| formula | symmetry | system | functional | computed band gap [eV] | measured |
|---|---|---|---|---|---|
| Ga2PAs | Pmc21 | (110) surface, 6.9 Å film | DFT (PBE) | 1.35 | bulk Ga2PAs (alloy, F-43m): band gap 2.0 eV (300 K) |
| ZnMg₃O₄(11-20) surface | R-3m, no. 166 | 7.5 Å thin film | HSEsol | 2.82 | - |
| BiIn | - | (110) surface slab, thickness ≈ 10 Å, N substituted for the outermost Bi | DFT (PBE) | 0.00 | - |
| Sn₂SSe₃ | P2/m, no. 10 | - | PBE+D3(BJ) | 0.53 | - |
| Ru3Ni | Pmmm | (110) surface, 4.3 Å film | DFT (PBE) | 0.00 | - |
| cubic CdTe(110) surface | - | 7.0 Å thin film | HSE06@PBE | 2.11 | bulk CdTe (F-43m): band gap 1.47 eV (direct) |
| CoAg | P-6m2 | (11-20) surface, 5.3 Å film | optB88-vdW | 0.00 | - |
| ZnMgO₂(11-20) surface | R-3m, no. 166 | 5.9 Å thin film | HSE06@PBE | 2.84 | ZnMgO2 (alloy, P63mc): band gap 4.5 eV (film) |